Simulation summary

Q: What does GGA-PBEsol give for Pt [Fm-3m]?
A: The density of states within about 0.4 eV of the Fermi level is 1.494 states/eV per atom, the shear modulus (Hill average) is 66.23 GPa, the Young's modulus (Hill average) is 184.7 GPa, the elastic constant C11 is 360.9 GPa, the elastic constant C12 is 255.3 GPa and the elastic constant C44 is 77.06 GPa.
When it is measured, the shear modulus is 61 GPa (fcc), the Young's modulus is 169 GPa (resonance), the C11 is 346.7 GPa (cubic, single crystal), the C12 is 254 GPa (extrapolated to 0 K) and the C44 is 76.5 GPa (single crystal, 300 K).

Task: estimate the PET-OMAD-S (machine-learned potential) result for antifluorite Na2Te (at 1.5 GPa).
Answer: mean lattice thermal conductivity at 300 K 4.378 W/(m K) and mean lattice thermal conductivity at 300 K with a single isotope of each element 4.440 W/(m K)

Task: estimate the PET-MAD-S 1.6 (machine-learned potential) result for rutile SnO2 [P4_2/mnm, no. 136] (under uniaxial strain of -1% in the [001] direction).
Answer: lowest optical phonon at the zone centre (negative if imaginary) 104.2 cm⁻¹, mean lattice thermal conductivity at 300 K 44.30 W/(m K), lattice thermal conductivity across the c axis at 300 K 36.53 W/(m K), lattice thermal conductivity along the c axis at 300 K 59.82 W/(m K) and mean lattice thermal conductivity at 300 K with a single isotope of each element 47.06 W/(m K)
Experimentally, unstrained SnO2 (P42/mnm) has a thermal conductivity of 30.3 W/(m K) (ceramic, 311 K, 98% SnO2, bulk density 6.62 g/cm3) and a thermal conductivity of 98 W/(m K) (along c, 300 K). Experimentally, unstrained SnO2 (rutile, P42/mnm) has a thermal conductivity of 55 W/(m K) (in the basal plane).

Q: What does PET-OMAD-S (machine-learned potential) give for ScAl2In [P4/mmm, no. 123]?
A: The transverse speed of sound in a polycrystal is 3.140 km/s and the elastic Debye temperature is 392.0 K.